Computed values

Within r²SCAN, HfZrTi$_{4}$ [Immm, no. 71] is found to have a computed E$_{g}$ of 0.00 eV.
Within GFN1-xTB (tight binding), Ag2BeBr4 [I-42m] is found to have an atomic volume of 31.1 Å^3/atom.
magnesium orthovanadate [Cmce, no. 64] (+1.2% [001] uniaxial strain) was studied in PET-MAD-S 1.6 (machine-learned potential), where its atomic volume equals 11.1 Å^3/atom.
Within HSE, ZnNi$_{2}$In [Pmm2, no. 25] (using the ZnPt$_{2}$In cell parameters) (remark: without LO-TO splitting) is found to have a highest-frequency Γ mode without LO–TO splitting of 160 cm⁻¹.
In experiments on Mn4N (Pm-3m) at ambient pressure, the volume is 11.57 Å³/atom (diffraction). Within AM05, antiperovskite tetramanganese nitride [Pm-3m, no. 221] (at 3 gigapascals) (remark: doubtful) is found to have an atomic volume of 9.9 Å^3/atom.
Within GGA-PBEsol, AlRh [Cmmm, no. 65] is found to have a ρ(300 K) of 4.3 micro-ohm cm.
Within r²SCAN, Cu$_{2}$ZnSiSe$_{2}$Te$_{2}$ [Fmm2, no. 42] (remark: without LO-TO splitting) is found to have a highest-frequency Γ mode without LO–TO splitting of 371 cm⁻¹.
TiSnO [P3m1, no. 156] was studied in r2SCAN+rVV10, where its E$_{form}$ equals -1.62 eV atom⁻¹.